Calculated properties

PET-OMat-S (machine-learned potential) run on Ga₅AlAs₆ [No. 6] finished: wavenumber of the lowest-lying optical phonon at the Brillouin zone centre (negative if imaginary) = 53.88 1/cm
PBE run on AuCu5Sn6 [C2/m], +0.5% uniaxial strain along [100] finished: atomic volume = 20.2 Å³ per atom
LAK run on cadmium chromium sulfide thiospinel finished: magnetization M = 0.86 Bohr magnetons per atom [measured: saturation moment per atom 0.8571 μB]
LDA run on germanium telluride [No. 194] finished: DOS at the Fermi level = 0.167 states/eV per atom, mean Fermi speed = 6.304 10⁵ m/s, E − E_rocksalt = 62.30 meV per atom
PBE run on BaFe₄B [No. 62] finished: magnetization M = 1.36 Bohr magnetons per atom
PBEsol run on Zr₂Hf₃N₅ [No. 139] finished: density = 11.37 g/cm^3, average nearest-neighbor distance = 2.238 Å, a = 3.193 Å, cell parameter along the c axis = 22.58 Å, ⟨dNN⟩ (Hf site, 6-fold coordination) = 2.251 Å
PBEsol run on Rb₂PbO₃ [No. 63], uniaxial [100] strain of +1.6% finished: a = 10.95 Å, cell parameter along the b axis = 7.424 Å, cell parameter along the c axis = 6.027 Å, density = 5.775 g/cm^3, average nearest-neighbor distance = 2.318 Å, minimum distance from Pb to its nearest neighbors = 2.031 Å [measured: unstrained Rb2PbO3 (Pnma): density 5.84 g/cm³ (single crystal, X-ray density, X-ray diffraction)]
PBEsol run on Cs2SeBr6 [Fm-3m], +1% biaxial strain in the (001) plane finished: atomic volume = 34.2 Å³ per atom